compound	space group	system	method	remark	result	experiment
Ga₂InPAs₂	I4̄m2	-	PET-OMat-S (machine-learned potential)	-	shear modulus (Hill average) 33.68 GPa; Young's modulus (Hill average) 85.01 GPa; elastic constant C11 109.9 GPa; elastic constant C12 23.34 GPa; elastic constant C13 44.51 GPa; elastic constant C33 91.63 GPa	-
ZnTaSb₂	R3m	-	PET-OMAD-S (machine-learned potential)	without LO-TO splitting	highest zone-center phonon frequency 207 cm-1	-
orthorhombic BaI₂	Pnma	under uniaxial strain of +2.25% in the [100] direction	PET-OMat-S (machine-learned potential)	-	energy relative to the unstrained cell 1.234 meV/atom; uniaxial stress, positive in tension 0.398 GPa	-
EuAuAl	Pnma	-	PBE+U	-	formation energy -0.6 eV/atom	-
14H-SiC	P3m1	-	PET-MAD-S 1.6 (machine-learned potential)	-	formation energy -0.3 eV/atom	SiC (phase not stated): formation enthalpy -67 kJ/mol (298 K)
CdZn₃O₂Te₂	P4̄m2	-	MACE-MPA-0 (machine-learned potential)	-	shear modulus (Hill average) 14.07 GPa; Young's modulus (Hill average) 39.51 GPa; elastic constant C11 88.56 GPa; elastic constant C12 59.71 GPa; elastic constant C13 57.67 GPa; elastic constant C33 88.07 GPa	-
Ge₅Si₃	Cm	under uniaxial strain of +3% in the [100] direction	PET-MAD-S 1.6 (machine-learned potential)	-	energy relative to the unstrained cell 7.483 meV/atom; uniaxial stress, positive in tension 3.717 GPa	-
PdAu	R3̄m	+2.25% biaxial strain parallel to (0001)	EAM (force field)	-	energy relative to the unstrained cell 9.765 meV/atom; mean in-plane stress, positive in tension 4.147 GPa	-
GeSi₂N₄	Cc	-2.25% biaxial strain parallel to (001)	HSE06@PBE	-	calculated band gap 5.1 eV	-
Ag3Cl2Br	I4/mmm	-	DFT (PBE)	without LO-TO splitting	highest zone-center phonon frequency 165 cm-1	-
LiNd₂AgAs₄	P4̄m2	-	DFT (PBE)	-	volume 21 Å³/atom	-
Fe3Co4	R-3m	+2.4% uniaxial strain along [11-20], other dimensions held	MEAM (force field)	-	energy relative to the unstrained cell 6.074 meV/atom; uniaxial stress, positive in tension 6.805 GPa	-
epsilon-FeSi-type NiSi	-	-	DFT (PBE)	-	volume 12 Å³/atom	NiSi (Pnma): volume 12.15 Å³/atom (diffraction)
Ag5VO4	Pmn21	-	PBE+U	-	volume 16 Å³/atom	-
SrSnPb₂	P4/mmm	pressurized to 1 GPa	r2SCAN meta-GGA	-	volume 30 Å³/atom	-
CuBS₂	I4̄2d	+2.4% equibiaxial strain in (001), other strain components zero	DFT-LDA	-	hole mass (harmonic mean over directions) 0.623 m_e	-
SrHfO₃	P4/mbm	-	DFT (PBE)	-	volume 14 Å³/atom	-
Mg₃ZnO₄	Pm3̄m	uniaxial ε_[111] = +2.4%, ε⊥ = 0	rigid-ion Morse (force field)	-	energy relative to the unstrained cell 5.266 meV/atom; uniaxial stress, positive in tension 7.387 GPa	-
GeSiO₄	P3̄m1	-	r2SCAN meta-GGA	-	formation energy -2.3 eV/atom	-
SrLaGaO4	I4mm	-	DFT (PBEsol)	-	calculated smallest direct gap 3.493 eV	-
zinc-blende CdTe	F-43m	-	DFT (PBE)	doubtful	static dielectric constant 13	static permittivity 10.2 (zincblende, 300 K)
Si₅C₃Ge₂	Imm2	uniaxial ε_[001] = +3%, ε⊥ = 0	DFT (PBE)	-	density of states within about 0.2 eV of the Fermi level 0.159 states/eV per atom; energy relative to the unstrained cell 7.911 meV/atom; uniaxial stress, positive in tension 6.143 GPa	-
TaNb₃C₂N₂	Pmm2	+1.5% biaxial strain parallel to (001)	r2SCAN meta-GGA	-	density of states within about 0.2 eV of the Fermi level 0.544 states/eV per atom; energy relative to the unstrained cell 10.80 meV/atom; mean in-plane stress, positive in tension 10.20 GPa	-
Se	C2/m	-	HSE06 hybrid DFT	-	calculated band gap 0.0 eV	Se (P3121): band gap 1.74 eV
Al4GaN5	R3m	+1.6% biaxial strain in the (0001) plane	DFT (PBEsol)	-	calculated band gap 2.9 eV	-
RbAu	Pm3̄m	+1.5% biaxial strain parallel to (001)	r2SCAN meta-GGA	-	mean electronic relative permittivity 4.889	-
ScTaNO	P6̄m2	-	DFT (PBEsol)	-	density 9.889 g/cm³; mean distance to the nearest neighbour 2.200 Å; lattice constant a 3.029 Å; lattice constant c 10.81 Å; mean distance from the N site to its 6 nearest neighbours 2.181 Å	-
Sc₃InN₄	R3̄m	under uniaxial strain of +1.6% in the [0001] direction	WC	-	calculated smallest direct gap 1.526 eV	-
Zr2Pt2SSe7	P3m1	-	GFN1-xTB (tight binding)	doubtful: it relaxed to a cell whose proportions differ from the given one's by over 8%	volume 21 Å³/atom	-
half-Heusler ScNiSb	F-43m	-	DFT (PBEsol)	doubtful	formation energy -0.9 eV/atom	-
SnSi₄Ge₅	I4̄	uniaxial ε_[001] = +1%, ε⊥ = 0	DFT (PBEsol)	-	mean electron effective mass 0.26 m_e	-
ZrTi₂MoN₄	R3m	-	PET-MAD-S 1.6 (machine-learned potential)	-	bulk modulus 245 GPa	-